First-principles data

With DFT-PBE, we obtain for Sn on the Ti site (Sn$_\text{Ti}$) (next to 6 N) in Ti$_{3}$CN$_{2}$ [P-3m1] (1 in 12) a substitutional energy of 6.7 eV. Calculations on the (0001) surface of hexagonal La2O3 [P-3m1] (6.2 Å film) with DFT-r2SCAN yield a mean distance to the closest neighbouring atom of 2.424 Å, a slab thickness between the outermost nuclei of 4.220 Å and a minimum atomic pair distance r$_{min}$ of 2.349 Å. Calculations on intermetallic CuHf$_{2}$ [C2/m] with DFT-PBEsol yield a ΔH$_{f}$ of -0.1 eV/atom. With PBE+D3(BJ), we obtain for defect chalcopyrite cadmium gallium selenide a computed widest band gap in the vicinity of the Fermi level of 1.581 eV and a computed energy separation between the highest filled and lowest empty states of 1.581 eV. Measurements on CdGa2Se4 (I-4) find a band gap of 2.43 eV. Calculations on an ultrathin sheet of ordered WS$_{0.5}$Se$_{1.5}$ [C2/m] (1 layer) with DFT (LDA) yield an effective mass of electrons of 0.37 m_0. With PET-OMAD-S (machine-learned potential), we obtain for the neutral Pd vacancy (V$_\text{Pd}$) in intermetallic PdAu [R-3m] (32-atom cell, Au-rich) an E$_{f}$ of 1.2 eV. With DFT-PBE, we obtain for a (010)-oriented surface of zirconium tantalum carbide (ZrTa$_{4}$C$_{5}$) [Immm] (4.5 Å film) a mean distance to the closest neighbouring atom of 2.169 Å, a slab thickness between the outermost nuclei of 2.559 Å and a minimum atomic pair distance r$_{min}$ of 2.135 Å. Calculations on ReBa$_{2}$GeO$_{6}$ [P-3m1] with DFT-PBE (remark: doubtful: it includes the strain energy of another functional's geometry) yield a ΔH$_{f}$ of -1.9 eV/atom. Calculations on a neutral Li interstitial (Li$_\text{i}$) in ordered Mg$_{0.5}$Cd$_{0.25}$Zn$_{0.25}$O [P3m1] (32-atom cell, from the pure elements) with WC (remark: doubtful: it includes the strain energy of another functional's geometry) yield an E$_{f}$ of -0.9 eV. Calculations on ordered Ba$_{3}$Si$_{0.5}$Ge$_{0.5}$I$_{2}$ [Fdd2] with DFT-PBE yield a compression modulus of 18 GPa. With DFT-r2SCAN, we obtain for YSc2InN4 [P2/m] a lattice constant a of 5.665 Å, a cell parameter along the b axis of 3.297 Å, a unit-cell edge length c of 5.725 Å and a lattice parameter β (conventional cell) of 109.8 degrees. Calculations on In on the Pt site (In$_\text{Pt}$) in tin platinum selenide (SnPtSe$_{4}$) [Imma] (1 in 4) with PW91 (remark: doubtful: it includes the strain energy of another functional's geometry) yield a substitutional energy of 0.0 eV. Calculations on intermetallic TaMo [Pm-3m] with optB88-vdW yield an elastic-constant Debye temperature T$_{D}$ of 320.8 K. With DFT (LDA), we obtain for an ultrathin sheet of ZrHf$_{2}$S$_{5}$Te an IP of 5.4 eV. Calculations on intermetallic Au$_{2}$CuSn$_{3}$ [P-3m1] with DFT-PBEsol yield a volume of 21 Å^3/atom. With WC, we obtain for a (100)-oriented surface of lithium copper oxide (LiCuO$_{2}$) [C2/m] (7.5 Å film) an electron affinity of 5.8 eV.